Computed values

GGA-PBEsol predicts that tetragonal CdZnTe2 [P-4m2, #115] has a bulk modulus of 45 GPa.

PET-OMAD-S (machine-learned potential) predicts that rhombohedral CdZnSe2 [R3m, #160] has a bulk modulus of 55 GPa.

PET-OMAD-S (machine-learned potential) gives rhombohedral AlBNSb [R3m, #160] a bulk modulus of 123 GPa.

GGA-PBEsol gives hexagonal LiNbO2 [P6_3/mmc, #194] a bulk modulus of 166 GPa.

GGA-PBEsol predicts that tetragonal TaP [I4_1md, #109] has a bulk modulus of 220 GPa. As measured, TaP (I41md) has a bulk modulus of 225 GPa (synchrotron XRD in a diamond anvil cell).

MACE-MPA-0 (machine-learned potential) gives NiPtCu2 [I4/mmm] a bulk modulus of 168 GPa.

PET-OMAD-S (machine-learned potential) predicts that tetragonal BGaP2 [P-4m2, #115] has a bulk modulus of 115 GPa.

PET-OMAD-S (machine-learned potential) predicts that LaSe [Fm-3m] (on the lattice of LaS) has a bulk modulus of 112 GPa. When unstrained LaSe (Fm-3m) is measured, the bulk modulus is 74 GPa (powder, synchrotron X-ray diffraction in a diamond anvil cell).

GGA-PBEsol gives tetragonal TaTiAl2 [P4/mmm, #123] (1:1 superlattice) a bulk modulus of 142 GPa.

GGA-PBEsol predicts that InBN2 [P-4m2] has a bulk modulus of 219 GPa.

GGA-PBEsol predicts that tetragonal YGaN2 [P-4m2, #115] (biaxially strained by -1% in the (001) plane) has a bulk modulus of 142 GPa.

GGA-PBEsol gives LaLiGe [P63mc] a bulk modulus of 56 GPa.